DFT results

| Formula | Symmetry | System | Theory | Remark | Result | measured |
|---|---|---|---|---|---|---|
| YCuCoP2 | #119 | [001] axis strained uniaxially by -4.5% | LDA | - | density of electronic states g(E) within roughly 0.2 eV on either side of the Fermi level 0.357 states/eV per atom; energy difference ΔE with respect to the unstrained lattice 17.49 meV/atom; uniaxial stress (tension positive) -9.014 GPa | - |
| 4H-ZnS | P63mc | started as P63mc (form 2) | GGA-PBE | - | heat of formation -0.80 eV atom⁻¹ | ZnS (zincblende, F-43m): formation enthalpy = -206 kJ/mol (298.15 K) |
| PdNi7Si8 | #6 | - | GGA-PBE | - | atomic volume 12.6 Å³ per atom | - |
| Mo | P63/mmc | - | GGA-PBEsol | - | atomic volume 15.6 Å³ per atom | Mo (Im-3m): volume = 15.59 Å³/atom (diffraction) |
| Mg2Zn3O5 | Cm | +1.5% shear strain between [010] and [001] | GGA-PBEsol | - | mean nearest-neighbor separation 1.970 Å; shortest O–neighbor distance in the first coordination shell 1.962 Å; distance from oxygen to the furthest atom in its first coordination sphere 1.989 Å | - |
| HfMoNbN3 | #44 | - | r²SCAN | doubtful: the average over energy may be far from the value at the Fermi level itself, and can even change the other way | density of electronic states g(E) within roughly 0.2 eV on either side of the Fermi level 0.283 states/eV per atom | - |
| Mg3Zn3Al4N8 | #5 | [010] axis strained uniaxially by +3% | HSE06@PBE | - | calculated band-gap energy 3.09 eV | - |
| hcp La | P63/mmc | -0.8% biaxial strain in the (0001) plane | GGA-PBEsol | - | strain perpendicular to the (0001) plane 0.521 % | - |